According to r2SCAN meta-GGA, Zn$_4$SSe$_2$Te (space group P$\bar{4}$m2) has a lowest Γ-point phonon frequency excluding acoustic modes (imaginary reported as negative) of 53.83 cm^-1, a mean clamped-ion dielectric constant of 6.591 and a static refractive index n(0) averaged over directions of 2.567.
According to DFT (PBEsol), Cs$_4$GaI$_5$ (space group I4) has a lowest Γ-point phonon frequency excluding acoustic modes (imaginary reported as negative) of 24.23 cm^-1, a mean clamped-ion dielectric constant of 3.334, a static refractive index n(0) averaged over directions of 1.826 and a birefringence (n$_e$ − n$_o$) of -0.043.
According to DFT-LDA, Cs$_3$SO$_4$F (space group P$\bar{4}$3m) has a lowest Γ-point phonon frequency excluding acoustic modes (imaginary reported as negative) of -37.47 cm^-1.
At the DFT (PBEsol) level, Pt8Pd (space group I4/mmm) shows a lowest Γ-point phonon frequency excluding acoustic modes (imaginary reported as negative) of 104.8 cm^-1.
According to HSE06 hybrid DFT, ReRuRhGe (space group F$\bar{4}$3m) has a lowest Γ-point phonon frequency excluding acoustic modes (imaginary reported as negative) of -212.4 cm^-1.
At the DFT (PBEsol) level, NiFe$_2$ZnN (space group P4/mmm) shows a lowest Γ-point phonon frequency excluding acoustic modes (imaginary reported as negative) of 146.6 cm^-1.
At the r2SCAN meta-GGA level, beryllium telluride (BeTe) (space group P4$_2$/mnm) (+1% strain applied along the [110] axis) shows a lowest Γ-point phonon frequency excluding acoustic modes (imaginary reported as negative) of 25.87 cm^-1, a mean clamped-ion dielectric constant of 6.520 and a static refractive index n(0) averaged over directions of 2.553. When unstrained BeTe (F-43m) is measured, the electronic permittivity is 6.9 and the refractive index is 2.65 (at 589 nm).
At the DFT (PBEsol) level, Sc$_2$InAlN$_4$ (space group R3m) shows a lowest Γ-point phonon frequency excluding acoustic modes (imaginary reported as negative) of 112.0 cm^-1, a mean clamped-ion dielectric constant of 9.006 and a static refractive index n(0) averaged over directions of 3.001.
At the PET-MAD-S 1.6 (machine-learned potential) level, Na$_4$BaP$_2$ (space group R$\bar{3}$m) shows a lowest Γ-point phonon frequency excluding acoustic modes (imaginary reported as negative) of 67.35 cm^-1.
According to r2SCAN meta-GGA, Ba$_2$Mg$_2$Bi$_2$O (space group P6$_3$/mmc) has a lowest Γ-point phonon frequency excluding acoustic modes (imaginary reported as negative) of 34.08 cm^-1, a direction-averaged lattice contribution to the thermal conductivity at room temperature of 2.841 W/m·K, an in-plane (⊥ c) lattice thermal conductivity at room temperature of 2.956 W/m·K, a lattice thermal conductivity κ$_L$ along c at room temperature of 2.612 W/m·K and a directionally averaged lattice thermal conductivity at room temperature without isotope scattering of 2.855 W/m·K.
According to MACE-MPA-0 (machine-learned potential), chalcopyrite silver indium telluride has a lowest Γ-point phonon frequency excluding acoustic modes (imaginary reported as negative) of 28.65 cm^-1.
According to PET-MAD-S 1.6 (machine-learned potential), Mg$_2$Zn$_3$S$_4$Se (space group I$\bar{4}$m2) has a lowest Γ-point phonon frequency excluding acoustic modes (imaginary reported as negative) of 59.99 cm^-1, a direction-averaged lattice contribution to the thermal conductivity at room temperature of 14.51 W/m·K, an in-plane (⊥ c) lattice thermal conductivity at room temperature of 17.21 W/m·K and a directionally averaged lattice thermal conductivity at room temperature without isotope scattering of 15.32 W/m·K.
According to rVV10, SnGe$_3$S$_4$ (space group Pm) ((001) biaxial strain, ε = -1.2%) has a lowest Γ-point phonon frequency excluding acoustic modes (imaginary reported as negative) of 39.76 cm^-1.
According to r2SCAN meta-GGA, BaB2SnO6 (space group R-3) has a lowest Γ-point phonon frequency excluding acoustic modes (imaginary reported as negative) of 94.40 cm^-1, a mean clamped-ion dielectric constant of 3.044, a static refractive index n(0) averaged over directions of 1.745 and a birefringence (n$_e$ − n$_o$) of -0.102.
At the SevenNet-0 (machine-learned potential) level, SrAu$_2$Ga (space group R$\bar{3}$m) shows a lowest Γ-point phonon frequency excluding acoustic modes (imaginary reported as negative) of 55.65 cm^-1.
According to r2SCAN meta-GGA, Pd$_4$AuIn (space group C2/m) (pressure: 12 GPa) has a lowest Γ-point phonon frequency excluding acoustic modes (imaginary reported as negative) of 108.5 cm^-1.
At the r2SCAN meta-GGA level, NiRhF6 (space group R-3) (+2.4% biaxial strain in the (0001) plane) shows a lowest Γ-point phonon frequency excluding acoustic modes (imaginary reported as negative) of 140.6 cm^-1.
At the r2SCAN meta-GGA level, MgNi2AuN (space group P4/mmm) shows a lowest Γ-point phonon frequency excluding acoustic modes (imaginary reported as negative) of 107.1 cm^-1, a phonon resistivity ρ$_{ph}$ perpendicular to c at room temperature of 33.88 μΩ·cm, a phonon-induced electrical resistivity in the c direction at room temperature of 28.84 μΩ·cm, a λ of 0.409 and an electron MFP at room temperature of 4.278 nm.
At the BEEF-vdW level, Cd$_2$Zn$_2$SeTe$_3$ (space group P$\bar{4}$m2) shows a lowest Γ-point phonon frequency excluding acoustic modes (imaginary reported as negative) of 28.71 cm^-1.
At the DFT (PBEsol) level, Zr2TiAu (space group P4/mmm) (-1.6% biaxial strain in the (100) plane) shows a lowest Γ-point phonon frequency excluding acoustic modes (imaginary reported as negative) of 92.51 cm^-1.
According to rVV10, Pt$_4$S$_5$Se$_3$ (space group Pm) has a lowest Γ-point phonon frequency excluding acoustic modes (imaginary reported as negative) of 33.69 cm^-1.
At the MACE-MPA-0 (machine-learned potential) level, PtTe (space group R3m) shows a lowest Γ-point phonon frequency excluding acoustic modes (imaginary reported as negative) of 59.78 cm^-1.
At the DFT (PBEsol) level, Ag$_2$PbI$_4$ (space group C2/m) shows a lowest Γ-point phonon frequency excluding acoustic modes (imaginary reported as negative) of 10.53 cm^-1, a mean clamped-ion dielectric constant of 6.235 and a static refractive index n(0) averaged over directions of 2.497.
According to r2SCAN meta-GGA, BaMn$_2$Bi$_2$ (space group I4/mmm) (pressure: 0.5 GPa) has a lowest Γ-point phonon frequency excluding acoustic modes (imaginary reported as negative) of 57.94 cm^-1.